Computed values

| Formula | Space group | Case | Theory | Result | observed |
|---|---|---|---|---|---|
| AuK₂As | Cmcm | - | r2SCAN | volume 29.5 Å³/atom | - |
| Be2Al2O5 | Cmc21 | - | r2SCAN | magnetic moment 0.00 μB per atom | - |
| Na₂SiO₂Te | P2₁ | - | r2SCAN | volume 20.4 Å³/atom | - |
| CuRbS | Cmcm | no spin | r2SCAN | calculated band-gap energy 1.82 eV | - |
| Sr2CoTcO5 | Pnma | - | r2SCAN+U | max. atomic moment 2.41 Bohr magnetons; net magnetization 0.00 T; energetic preference for ferromagnetism over the lowest-lying alternative ordering -155 meV per magnetic atom | - |
| CuHf₅Te₂ | I4/mcm | - | r2SCAN+rVV10 | density 12.57 g cm⁻³; decomposition energy (negative if stable) 65 meV/atom; E_coh per atom 5.76 eV per atom; density of states at the Fermi energy 0.41 per eV per atom | - |
| NbBe₂N₃ | Cc | - | r2SCAN | density 4.40 g cm⁻³; decomposition energy (negative if stable) 20 meV/atom; E_coh per atom 5.87 eV per atom | - |
| Pd₅La | P6/mmm | - | PBE | volume 18.9 Å³/atom | volume 17.97 Å³/atom (diffraction) |